Task: estimate the r2SCAN result for the (11-1) surface of Lu8O11 [P1].
Answer: γ_surf 1.10 J m-2

Q: What does r2SCAN give for WNb4Sb4O19 [Cc]?
A: The shear modulus is 46 GPa and the E is 112 GPa.

Q: What does BEEF-vdW give for Au2Nb [P6/mmm]?
A: The mean atomic volume is 17.9 Å3/atom.
As measured, Au2Nb (P6/mmm) has a volume of 16.69 Å³/atom (diffraction).

Task: estimate the r2SCAN result for RhRu3SrCsAs4 [Pmm2].
Answer: ⟨γ⟩_Wulff 0.67 J m-2, largest {hkl} Wulff area fraction 58 %, Wulff shape flatness 3.28, elongation of the equilibrium morphology 1, particle sphericity from the Wulff construction 0.75 and nanoparticle formation energy (size 5 nm) -0.550 eV per atom

Q: What does r2SCAN give for a neutral vacant nickel site (VNi) in Pt2Ni4W3 [Immm] (Ni-rich)?
A: The ΔE_f is 2.06 eV.

Task: estimate the r2SCAN, against HSE06's band edges result for copper at an interstitial site (Cu_{i}) in behierite (tantalum orthoborate).
Answer: defect donor level below the conduction band edge 0.57 eV and deepest defect level measured from the nearest band edge 2.07 eV

Q: What does r2SCAN give for the (001) surface of LiSr15(O2)16 [Cm]?
A: The γ_surf is 0.32 J m-2.

Task: estimate the r2SCAN result for GaHgPt2 [P4/mmm].
Answer: calculated energy gap 0.00 eV

Task: estimate the r2SCAN result for the (201) face of CuLuSe2 [C2/m].
Answer: γ_surf 0.36 J m-2

Task: estimate the r2SCAN result for AlLiGeTe4 [I-4].
Answer: calculated lowest direct bandgap 1.64 eV

Q: What does r2SCAN give for Ti5AlSb3 [Pnma]?
A: The crystallographic density D_x is 6.20 g/cm3, the decomposition energy (negative if stable) is 33 meV/atom, the cohesive energy of the solid is 4.38 eV per atom and the total density of states (TDOS) at E_F is 0.44 per eV per atom.

Task: estimate the r2SCAN result for HfGdO2N [Pnma].
Answer: maximum on-site magnetic moment 6.85 Bohr magnetons, magnetic polarization J 0.00 T and energy of the lowest non-ferromagnetic order relative to the ferromagnetic state -2 meV per magnetic atom

Task: estimate the r2SCAN result for Ba2HfS5 [P2].
Answer: calculated lowest direct bandgap 0.60 eV

Task: estimate the r2SCAN result for Zr10ON10 [P1].
Answer: mean atomic volume 12.4 Å3/atom

Task: estimate the r2SCAN result for Al6Ga5Mg2Li11O24 [C2/m].
Answer: mean atomic volume 8.4 Å3/atom

Q: What does r2SCAN give for Ta4Si3O16 [I-43m]?
A: The formation enthalpy is -3.00 eV per atom.